Compound; Space group; Theory; Result; observed
HfTa2O3(PO4)2F2; P21; HSE06 hybrid DFT; "calculated E_g (direct) 4.43 eV; calculated E_gap with SO coupling 4.36 eV"; -
Cd3Zn7Al4Se15; P1; HSE06 hybrid DFT; calculated E_g (direct) 2.77 eV; -
SnGe9; I-4; HSE06 hybrid DFT; "calculated E_g (direct) 0.50 eV; calculated E_gap with SO coupling 0.39 eV"; Ge0.9Sn0.1 (alloy, Fd-3m): smallest direct gap = 0.53 eV (film, 59 nm, 82 K, photovoltage spectroscopy)
GaS; P-62c; HSE06 hybrid DFT; calculated E_g (direct) 2.78 eV; GaS (P63/mmc): smallest direct gap = 2.83 eV (single crystal, 298 K, peak position, possibly excitonic, reflection peak)
BaB2O4; Pbcn; HSE06 hybrid DFT; calculated E_g (direct) 6.59 eV; -
LuWN3; C2/c; HSE06 hybrid DFT; "calculated E_g (direct) 3.30 eV; calculated E_gap with SO coupling 3.12 eV"; -
In20Sn3N24; P31m; HSE06 hybrid DFT; calculated E_g (direct) 0.45 eV; -
SrCaTeSe; Pmmn; HSE06 hybrid DFT; "calculated E_g (direct) 2.37 eV; calculated E_gap with SO coupling 2.18 eV"; -